| compound | space group | system | theory | remark | result | experimental value |
|---|---|---|---|---|---|---|
| SrRhO6Br | P312 | - | DFT-HSE06 | - | volume 13 Å³/atom | - |
| trigonal Rh-Ni-Cu compound Rh4NiCu | P3m1, No. 156 | uniaxial [0001] strain of -2.4%, laterally clamped | PET-OMat-S (machine-learned potential) | - | energy relative to the unstrained cell 8.584 meV/atom; uniaxial stress, positive in tension -8.825 GPa | - |
| FePd2Se2 | Ibam | -0.8% uniaxial strain along [010] | DFT-PBEsol | - | density of states within about 0.2 eV of the Fermi level 0.517 states/eV per atom; largest spin moment on one atom 0.000 μB; energy relative to the unstrained cell 0.370 meV/atom; uniaxial stress, positive in tension -1.291 GPa | - |
| orthorhombic hafnium titanium carbide HfTi2C4 | Immm, No. 71 | - | DFT-r2SCAN | - | bulk modulus 258 GPa | - |
| tetragonal La-Ag-Sn compound La5Ag2Sn | I4/mcm, No. 140 | - | DFT-r2SCAN | - | density of states within about 0.4 eV of the Fermi level 1.194 states/eV per atom | - |
| monoclinic AgSnZnMnSe4 | C2, No. 5 | 120° spiral spin structure | DFT (LDA) | - | net magnetic moment 0.0 μB/atom | - |
| rhombohedral Ta-W-Co compound Ta3WCo8 | R3m, No. 160 | ferromagnetic | DFT-r2SCAN | doubtful | formation energy -0.1 eV/atom | - |
| rhombohedral calcium gold antimonide CaAu4Sb2 | R-3m, No. 166 | - | PET-MAD-S 1.6 (machine-learned potential) | - | volume 23 Å³/atom | - |
| monoclinic LiP3O8 | C2/m, No. 12 | - | DFT-r2SCAN | - | volume 11 Å³/atom | - |
| rhombohedral Au3NbSe3Te | R3m, No. 160 | - | PET-OMat-S+D3(BJ) (machine-learned potential) | without LO-TO splitting | highest zone-center phonon frequency 257 cm-1 | - |
| tetragonal uranium nickel phosphide UNi2P2 | I4/mmm, No. 139 | uniaxial strain ε = +1.5% along [110] | DFT-HSE06 | - | density of states within about 0.2 eV of the Fermi level 0.295 states/eV per atom; spin polarisation near the Fermi level 20.53 %; largest spin moment on one atom 2.034 μB | - |
| hexagonal hafnium nickel germanide HfNi6Ge6 | P6/mmm, No. 191 | biaxially strained by -0.75% in the (0001) plane | PBEsol+DMFT | - | largest lasting moment of a d shell in the paramagnet 0.060 μB; largest instantaneous moment of a d shell 0.984 μB; mass enhancement of the quasiparticles 1.199 | - |
| orthorhombic Co-Pd-Ni compound Co3Pd4Ni | Pmm2, No. 25 | - | HSE12s | - | net magnetic moment 1.1 μB/atom | - |
| cubic yttrium titanium fluoride YTiF6 | Fm-3m, No. 225 | biaxially strained by -1% in the (110) plane | DFT-HSE06 | - | largest spin moment on one atom 0.905 μB | - |
| Ca2MnI6 | R-3 | - | DFT (LDA) | doubtful | hole mass (harmonic mean over directions) 2.588 m_e | - |
| RuNi3Ti3Al | R3m | - | DFT-PBEsol | - | theoretical band gap 0.0 eV | - |
| Sc3Hf2ZrRu3Ir3 | Imm2 | -2.25% biaxial strain in the (010) plane | HISS | - | theoretical band gap 0.0 eV | - |
| tetragonal Y-Fe-Au compound Y2FeAu | P4/mmm, No. 123 | biaxially strained by +0.75% in the (001) plane | SevenNet-0 (machine-learned potential) | - | energy relative to the unstrained cell 0.427 meV/atom; mean in-plane stress, positive in tension 0.393 GPa | - |
| trigonal Ti3S4Te2 | P3m1, No. 156 | - | r2SCAN+D3(BJ) | - | theoretical band gap 0.0 eV | - |
| PbGeSeO6 | P312 | - | N12 | - | volume 13 Å³/atom | - |
| rhombohedral cesium rubidium gadolinium telluride CsRb3Gd4Te8 | R-3m, No. 166 | - | MACE-MPA-0 (machine-learned potential) | - | lowest optical phonon at the zone centre (negative if imaginary) 36.18 cm⁻¹ | - |
| hexagonal vanadium gallium germanide V2GaGe | P6_3/mmc, No. 194 | - | DFT-PBEsol | - | theoretical band gap 0.0 eV | - |
| monoclinic BaSrLaNbO6 | Cm, No. 8 | - | DFT-r2SCAN | - | median energy of the optical transitions 8.223 eV | - |
| corundum-type Mg4Ta2O9 | - | (11-20)-plane biaxial strain: +3%, cell clamped out of plane | DFT-PBEsol | - | mean electron effective mass 1.23 m_e | - |
| rhombohedral RbBrCl2 | R-3m, No. 166 | biaxially strained by +2% in the (0001) plane | DFT (LDA) | - | theoretical smallest direct gap 2.572 eV | - |
| tetragonal Co-Pd-Ni compound CoPd3Ni4 | I4/mmm, No. 139 | - | DFT-HSE06 | - | theoretical band gap 0.0 eV | - |
| tetragonal Eu-Ag-Al compound EuAgAl3 | I4mm, No. 107 | - | HSEsol | - | density of states within about 0.2 eV of the Fermi level 0.355 states/eV per atom; spin polarisation near the Fermi level 6.98 %; largest spin moment on one atom 6.910 μB | - |
| tetragonal Mn-Fe-Ni compound Mn5Fe2Ni7 | P4/mmm, No. 123 | biaxially strained by +3.6% in the (001) plane | DFT-PBEsol | - | density of states within about 0.4 eV of the Fermi level 0.902 states/eV per atom; spin polarisation near the Fermi level -31.80 %; largest spin moment on one atom 3.510 μB; energy relative to the unstrained cell 22.03 meV/atom; mean in-plane stress, positive in tension 8.946 GPa | - |
| cubic sodium barium cobalt hydride NaBaCoH6 | F-43m, No. 216 | +1.12% shear deformation between [110] and [001] | DFT-HSE06 | - | mean distance to the nearest neighbour 1.798 Å; shortest distance from Co to its first shell of neighbours 1.547 Å; longest distance from Co to its first shell of neighbours 1.548 Å | - |
| monoclinic iridium indium sulfide IrInS4 | P2/m, No. 10 | - | DFT-PBEsol | - | volume 19 Å³/atom | - |
| monoclinic lead tetragermanate | C2, No. 5 | uniaxial strain ε = +2.4% along [100] | DFT-PBEsol | - | volume 13 Å³/atom | unstrained PbGe4O9 (C2): volume 12.59 Å³/atom (diffraction) |
| Mo4RuPt2Ni | Amm2 | - | DFT-PBEsol | - | volume 14 Å³/atom | - |